DFT results

Formula	Space group	Case	Method	Remark	Result	measured
rhombohedral ScTaC2	R-3m	-	PET-OMAD-S (machine-learned potential)	-	B0 225 GPa	-
(001)-oriented baddeleyite-type NbNO surface	-	7.6 Å film	DFT (LDA)	doubtful: it includes the strain energy of another functional's geometry	surface energy γ 1.90 J/m^2	-
rhombohedral ordered Hg0.5Zn0.5Te	R3m	neutral zinc vacancy defect (VZn), 28-atom cell	DFT (PBEsol)	-	mean outward NN displacement Δr around the defect -0.149 angstrom; largest host-atom relaxation distance 0.357 angstrom	-
hexagonal TaWS4	P-6m2	-	PBE+D3(BJ)	-	B0 63 GPa	-
(11-20)-oriented hexagonal BaAlSi surface	P-6m2	6.4 Å film	DFT (LDA)	doubtful	average DOS within approximately ±0.2 eV of the Fermi level 0.429 states/eV per atom	-
(111)-oriented cubic silver oxide surface	Pn-3m	8.1 Å film	DFT (PBEsol)	-	surface energy γ 0.60 J/m^2	-
(11-20)-oriented trigonal PdTeSe surface	P3m1	7.9 Å film	DFT (PBEsol)	-	surface energy γ 0.83 J/m^2	-
(010)-oriented monoclinic TiVSi4 surface	P2/c	16.9 Å film	rev-vdW-DF2	-	vacuum work function 4.16 eV	-
CdHgZnTe3	Imm2	(100) surface, 4.5 Å film	HSE06@PBE	-	IP 5.55 eV	-
(100)-oriented tetragonal MoGaAs surface	I4mm	6.6 Å film	DFT (PBEsol)	-	mean NN distance 2.609 angstrom; film thickness t from the outermost nuclear positions 5.141 angstrom; min. internuclear distance 2.531 angstrom	-
cubic ordered K2Se0.75S0.25	Pm-3m	-	PET-OMat-S+D3(BJ) (machine-learned potential)	-	formation energy per atom -1.14 eV/atom	-
monoclinic Ir2PdNiSi4	Pm	-	DFT (LDA)	-	volume 13.5 Å3/atom	-
tetragonal iron telluride	P4/nmm	-	optB88-vdW	-	magnetization M 1.03 μ_B/atom	-
CdZn2S3	I-4m2	(100) surface, 3.9 Å film	DFT (PBE)	-	electron affinity χ 3.61 eV	-
LaOBiSe2	-	nanosheet	DFT (PBE)	-	IP 5.33 eV	-
PtS	P42/mmc	-	SevenNet-l3i5 (machine-learned potential)	-	volume 19.1 Å3/atom	volume = 18.36 Å³/atom (diffraction)
Ni8Ge5Si3	Pm	Bi substituting for Ge (site 5 of 5), 1 in 10	PET-OMat-S (machine-learned potential)	-	substitutional energy 1.59 eV	-
orthorhombic barium fluoride	-	-	DFT (PBEsol)	-	volume 17.5 Å3/atom	BaF2 (Fm-3m): volume = 19.86 Å³/atom (diffraction)
(100)-oriented gamma-Nb4N3 surface	-	10.9 Å film	DFT (PBEsol)	-	mean NN distance 2.112 angstrom; film thickness t from the outermost nuclear positions 9.051 angstrom; min. internuclear distance 2.036 angstrom	-
stishovite (silica)	-	(110) surface plane, 8.9 Å film	DFT (LDA)	-	IP 8.03 eV	SiO2 (amorphous): ionisation energy = 9.4 eV
romarchite (tin monoxide)	-	nanosheet, 2 layers	rev-vdW-DF2	-	energy of cleavage 0.42 J/m^2	-
W2S5O	I4/mmm	-	DFT (LDA)	doubtful: the cell and its end members may not have kept one structure	E_mix (ref. WO3 and WS3, both Pm-3m) 42.17 meV/atom	-
cubic silver	Fm-3m	-	PBE+D3(BJ)	-	average DOS within approximately ±0.4 eV of the Fermi level 0.279 states/eV per atom; Drude plasma energy ħω_p averaged over directions 9.197 eV; product of resistivity and electron mean free path, averaged over directions 8.394 10⁻¹⁶ Ω m²	plasma energy = 9 eV
hexagonal MoSeTe	P63mc	nanosheet, 1 layer	r2SCAN+rVV10	-	mean NN distance 2.601 angstrom; distance between the outermost atomic planes 3.460 angstrom; lattice constant a 3.424 angstrom	-